Computed values

| formula | symmetry | case | experiment | functional | remark | result |
|---|---|---|---|---|---|---|
| tetragonal AuBr3Cs perovskite | I4/mmm | - | band gap = 1.6 eV | rSCAN | - | calculated direct gap Eg,dir 0.735 eV |
| BiGeHgSb | R3m | - | - | PBE | - | density of states within about 0.2 eV of the Fermi energy 0.455 states/eV per atom; Fermi-surface average of vF 4.301 10⁵ m/s |
| ordered WS1.5Se0.5 | - | nanosheet | - | PBE0@PBE | doubtful | electron affinity 2.88 eV |
| ordered NaTa0.5Nb0.5O3 | P4/mmm | - | - | PBE | doubtful | minimum optical phonon frequency ω_min at the Γ point (imaginary modes negative) -159.8 cm-1 |
| ZrTiCu2 | Amm2 | -0.8% biaxial strain in the (100) plane | - | EAM (force field) | doubtful: it relaxed to a cell whose proportions differ from the given one's by over 8% | V/N 15.3 Å³/atom |
| BaInO2I | Cmcm | - | - | PBE+D4 | - | bulk modulus B0 34 GPa |
| SbCl3 | R-3 | at 1 GPa | - | LDA | - | V/N 26.8 Å³/atom |
| In2Ge2O7 | Fd-3m | +2.4% uniaxial strain along [111] | unstrained In2Ge2O7 (C2/m): volume = 12.73 Å³/atom (300 K, diffraction) | PBE | - | V/N 11.0 Å³/atom |
| N8NbZr7 | C2/m | in the Ti7NbN8 lattice | - | rSCAN | - | density of states within about 0.4 eV of the Fermi energy 0.271 states/eV per atom |
| AlBNP | P-6m2 | - | - | PBE+D3(BJ) | without LO-TO splitting | maximum zone-center phonon frequency (no LO-TO splitting) 1023 cm-1 |
| Al8Cu2PtRu | C222 | - | - | MACE-MPA-0 (machine-learned potential) | - | bulk modulus B0 139 GPa |
| W2MoO9 | Cmmm | -3% biaxial strain in the (001) plane | - | PBEsol | - | a-axis length 7.185 Å; lattice parameter b 12.41 Å; c-axis length 3.816 Å; ρ_calc 5.930 g/cm3; mean NN distance 1.872 Å; distance from tungsten to the closest atom in its first coordination shell 1.867 Å |
| ordered MgS0.25Te0.75 | P-4m2 | (001) in-plane biaxial strain of +0.75% | - | PBEsol | - | V/N 30.3 Å³/atom |
| Fe2Si3 | P-4c2 | (001) in-plane biaxial strain of +2.25% | - | PET-OMAD-S (machine-learned potential) | - | V/N 12.0 Å³/atom |
| ordered GaSe0.5S0.5 | P3m1 | uniaxial strain ε = +2% along [11-20] | - | HSE06@PBE | - | calculated direct gap Eg,dir 1.548 eV |
| Ga2Pt2Y | I4/mmm | (110) in-plane biaxial strain of -4.5% | - | PBE | - | density of states within about 0.2 eV of the Fermi energy 0.493 states/eV per atom; average of the two in-plane principal stresses (tension taken as positive) -2.961 GPa |
| N5Nb3Zr2 | R-3m | - | - | PET-MAD-S 1.6 (machine-learned potential) | - | minimum optical phonon frequency ω_min at the Γ point (imaginary modes negative) -79.97 cm-1 |
| Al4TeSe2S | P3m1 | - | - | PBE+D3(BJ) | - | a-axis length 3.771 Å; c-axis length 16.30 Å; ρ_calc 3.519 g/cm3; mean NN distance 2.472 Å; distance from tellurium to the closest atom in its first coordination shell 2.604 Å; longest Te bond length in the first coordination shell 2.604 Å |
| Mo2N3W | P-6m2 | (11-20) in-plane biaxial strain of +1% | - | PBEsol | - | density of states within about 0.4 eV of the Fermi energy 0.468 states/eV per atom; E(ε) − E(0) 4.711 meV per atom; average of the two in-plane principal stresses (tension taken as positive) 7.648 GPa |
| As2BeK4 | R-3m | - | - | PBEsol | - | conduction-band effective mass 0.26 m_e |
| ordered In0.75Ga0.25P | Amm2 | - | - | PET-OMat-S (machine-learned potential) | - | V/N 25.0 Å³/atom |
| ordered Rb0.5Li0.5NbO3 | R3 | - | - | MACE-MPA-0 (machine-learned potential) | - | C44 6.58 GPa; Poisson's ratio (Hill) 0.315 |
| O6PbSr2Zr | P4/m | - | - | MACE-MPA-0 (machine-learned potential) | - | V/N 14.9 Å³/atom |
| wurtzite BN | - | (0001) in-plane biaxial strain of -1.5% | unstrained BN (phase not stated): band gap = 6.4 eV (300 K, indirect) | PBE0@PBE | - | calculated Eg 7.08 eV |